Crystal, Space group, Case, experiment, Theory, Remark, Result
Ni5Pt6Ga, "Immm, No. 71", -, -, r2SCAN + SOC, -, mL(Ga) with spins along the a direction -0.004 μB; orbital moment of Ga for c-axis magnetisation -0.004 μB
terbium(III) phosphate, "I4_1/amd, No. 141", "hafnium dopant on a terbium site (Hf_Tb), in the growth that favours it most", -, r2SCAN with HSE06 band edges, -, defect formation enthalpy with the Fermi energy at midgap 0.54 eV
EuCuBi, P63/mmc, -, "Curie-Weiss temperature = -11 K (for Eu, in the basal plane, from a Curie–Weiss fit, on a single crystal)", r2SCAN+U, -, θCW -22 K
dimagnesium silicate, "Cmc2_1, No. 36", "silicon antisite on the magnesium site (Si_Mg), site 4a at 0 0.36 0.17, in the growth that favours it most", -, r2SCAN with HSE06 band edges, further charges may be stable, defect formation enthalpy with the Fermi energy at midgap 0.44 eV
Ag2CdSiTe2Se2, Fmm2, -, -, r2SCAN+rVV10, -, root-mean-square displacement of Ag along one axis at 0 K 0.057 angstrom; root-mean-square displacement of Cd along one axis at 0 K 0.051 angstrom; root-mean-square displacement of Si along one axis at 0 K 0.051 angstrom; root-mean-square displacement of Te along one axis at 0 K 0.044 angstrom; root-mean-square displacement of Se along one axis at 0 K 0.048 angstrom
titanium disilicide (010) (Cmcm) grown on BaPd(010), -, -, -, r2SCAN+rVV10, the work of separation and contact potential missed their lab checks, W_sep 1.28 J m⁻²; CPD 2.78 eV
LaCo2In5, "Immm, No. 71", -, -, r2SCAN + SOC, -, magnetocrystalline anisotropy energy per unit volume 0.41 MJ/m³; magneto-crystalline anisotropy energy E_MCA 0.22 meV per magnetic atom
VFeRuAl, "F-43m, No. 216", -, -, HSE06 + SOC, -, undoped Seebeck coefficient at 300 K in the density-of-states scattering model -430 μV/K; undoped Seebeck coefficient at 600 K in the density-of-states scattering model -347 μV/K; undoped Seebeck coefficient at 900 K in the density-of-states scattering model -273 μV/K
Mn2FeGaO6, "P1, No. 1", -, -, r2SCAN+U, -, root-mean-square displacement of Mn along one axis at 298 K 0.062 angstrom; root-mean-square displacement of Fe along one axis at 298 K 0.067 angstrom; root-mean-square displacement of Ga along one axis at 298 K 0.066 angstrom; root-mean-square displacement of O along one axis at 298 K 0.073 angstrom
MgCdZn2Te4, "I-42m, No. 121", cadmium monovacancy (V_Cd), -, hybrid DFT (HSE06), further charges may be stable, ε(2+/0) − Ev 0.22 eV; Ec − ε(2+/0) 2.02 eV
Mn6FeZnN2, P4/mmm, -, -, r2SCAN + SOC, -, orbital moment of Fe for c-axis magnetisation 0.053 μB; orbital moment of Zn for c-axis magnetisation -0.002 μB; mL(Fe) with spins along the a direction 0.028 μB; mL(Zn) with spins along the a direction -0.001 μB
RbHgCl2F, "P2_1/m, No. 11", -, -, r2SCAN+rVV10, -, Hg NQCC (absolute value) 335 MHz; highest-frequency Hg NQR line 182 MHz
SrPd2Au4, "I4/mmm, No. 139", 197Au Mössbauer spectrum, -, DFT (r2SCAN), -, QS(Au) 2.37 mm/s; electric field gradient Vzz at Au 20.3 ×10²¹ V/m²; ηQ(Au) 0.79
sodalite-type Ca4Al6O12S, "I-43m, No. 217", at 600 K, -, DFT (r2SCAN), -, 50% thermal conductivity accumulation frequency 55 cm⁻¹
inverse perovskite Yb3PbO, -, -, -, HSE06 + SOC, -, intrinsic conductivity per unit relaxation time (σ/τ) at T = 300 K 0.54 ×10¹⁸ per Ω m s; intrinsic conductivity per unit relaxation time (σ/τ) at T = 600 K 4.3 ×10¹⁸ per Ω m s; intrinsic conductivity per unit relaxation time (σ/τ) at T = 900 K 9.5 ×10¹⁸ per Ω m s
CoPt4, I4/m, -, -, DFT (r2SCAN), -, electric field gradient Vzz at Pt -2.76 ×10²¹ V/m²; ηQ(Pt) 0.78
Ba9Ge4O, I4/m, holes, -, r2SCAN + SOC, "The undoped crystal's own electrons and holes change the coefficient by 10 μV/K or more up to 10¹⁸ per cm³ at 300 K, up to 10²⁰ at 600 K and up to 10²⁰ at 900 K, and the second set's often at heavier doping and lower temperature too. Those values, of which some even have their sign reversed, hang on the gap, and on giving electrons and holes the same relaxation time. r2SCAN usually makes a gap too narrow. HSE06 gives these bands a gap of 0.39 eV", (PF/τ)_max (300 K) 14 ×10¹⁰ W/(m K² s); (PF/τ)_max (600 K) 23 ×10¹⁰ W/(m K² s); (PF/τ)_max (900 K) 27 ×10¹⁰ W/(m K² s)
amorphous Nb0.7Ta0.3O2.5 on monolayer WS2, -, -, -, DFT (r2SCAN), a learned potential made the glass; this method failed its lab check, gate dielectric density 4.607 g/cc; optical dielectric constant of the insulator 4.019
C10H10O2, "P-1, No. 2", -, -, r2SCAN+rVV10 shifted to the HSE06 gap, -, Abbe number 7.0
inverse perovskite Sr3GeO, "Pnma, No. 62", -, -, r2SCAN+rVV10 and r2SCAN, -, electron-polaron mass m_pol 0.22 mₑ; m_pol (holes) 0.27 mₑ
Er(OH)2Cl, "P2_1/m, No. 11", at 300 K, -, r2SCAN+rVV10, -, percentage of the inverse lifetime of heat-carrying phonons due to four-phonon collisions 8; percentage of lattice thermal conductivity from wave-like tunnelling 4
Y4InSi, "P2_1/m, No. 11", -, -, DFT (r2SCAN), -, electric field gradient Vzz at In 6.87 ×10²¹ V/m²; ηQ(In) 0.99; In NQCC (absolute value) 128 MHz; highest-frequency In NQR line 19.6 MHz; electric field gradient Vzz at Si 2.76 ×10²¹ V/m²; ηQ(Si) 0.76
Mg8PtAg2, C2/m, -, -, DFT (r2SCAN), -, electric field gradient Vzz at Pt -5.96 ×10²¹ V/m²; ηQ(Pt) 0.85
K4UO5, "P-1, No. 2", -, -, r2SCAN + SOC, "The holes are so heavy that they may hop rather than move in bands, which the calculation assumes", "Seebeck coefficient S of the undoped material in its most conductive direction at 900 K 1162 μV/K; S (undoped, second-best conducting axis, 900 K) 1100 μV/K; undoped Seebeck coefficient along the third-best conducting direction at 900 K 1078 μV/K"
Sr4ZnAl, "P4/mmm, No. 123", -, -, DFT (r2SCAN), -, "intraband plasma frequency 3.03 eV; vF,rms 5.12 ×10⁵ m/s; ρλ 29.6 ×10⁻¹⁶ Ω m²; lowest Drude plasma frequency 2.27 eV; Drude plasma energy (maximum over directions) 3.35 eV; product of bulk resistivity and mean free path (ρ0λ) along the optimal axis 23.1 ×10⁻¹⁶ Ω m²"
AuSi2As4, I-42m, 197Au Mössbauer spectrum, -, DFT (r2SCAN), -, QS(Au) -0.30 mm/s; electric field gradient Vzz at Au -2.87 ×10²¹ V/m²; ηQ(Au) 0.00
CaPt2Au3, "P6/mmm, No. 191", 197Au Mössbauer spectrum, -, DFT (r2SCAN), -, QS(Au) 2.86 mm/s; electric field gradient Vzz at Au 25.7 ×10²¹ V/m²; ηQ(Au) 0.55
ZnGaAlF6, "P312, No. 149", -, -, DFT (r2SCAN), -, "Zn c-axis RMS displacement at 298 K 0.157 angstrom; u_rms,⊥c(Zn, 298 K) 0.107 angstrom; Ga c-axis RMS displacement at 298 K 0.220 angstrom; u_rms,⊥c(Ga, 298 K) 0.177 angstrom; Al c-axis RMS displacement at 298 K 0.139 angstrom; u_rms,⊥c(Al, 298 K) 0.104 angstrom"
Sc2AuAl, P4/mmm, -, -, DFT (r2SCAN), -, Au NQCC (absolute value) 10.0 MHz; highest-frequency Au NQR line 5.01 MHz
TiV2Ga, "Cmcm, No. 63", -, -, r2SCAN + SOC, -, local orbital moment on Ti with [1 0.07 0.44] as the spin quantisation axis -0.006 μB; local orbital moment on Ti with [−0.84 0.05 1] as the spin quantisation axis -0.003 μB
Mg14FeZn, Amm2, -, -, DFT (r2SCAN), -, average QTAIM atomic volume of Fe 50.2 Å3; average QTAIM atomic volume of Zn 41.6 Å3
barium cuprate, "P6_3/mmc, No. 194", -, -, DFT (r2SCAN), -, Cu atomic magnetic moment μ(Cu) 0.45 μB; O atomic magnetic moment μ(O) 0.24 μB